Computed values

| compound | symmetry | case | functional | result | lab value |
|---|---|---|---|---|---|
| As3 Ga1 In2 | #156 | - | revTPSS | calculated Eg 0.00 eV | - |
| Ga1 Hg1 Mn4 O7 | #194 | - | r2SCAN | net spin moment 1.46 μ_B/atom | - |
| SrEu | Cmmm | +4.5% shear strain between [010] and [001] | PBEsol | mean nearest-neighbour distance 3.877 angstrom; minimum distance from Sr to its nearest neighbors 3.877 angstrom; first-shell Sr bond distance (max.) 3.884 angstrom | - |
| simple cubic Ge | - | - | PBE | volume per atom 19.9 Å³/atom | Ge (Fd-3m): volume 22.64 Å³/atom (298 K, diffraction) |